DFT results

| compound | space group | case | functional | computed E$_{gap}$ [eV] | lab value |
|---|---|---|---|---|---|
| Ni$_3$In | Pm-3m | +2.4% uniaxial deformation along [001] | HSE12 | 0.00 | unstrained Ni3In (P63/mmc): band gap = 0 eV (a metal, no gap) |
| AgLa | Pm-3m | - | hybrid DFT (HSE06) | 0.00 | band gap = 0 eV (a metal, no gap) |
| LiGaSSe | I2$_1$2$_1$2$_1$ | - | DFT-LDA | 2.52 | - |
| CdSiBr$_6$ | R-3 | - | hybrid DFT (HSE06) | 2.18 | - |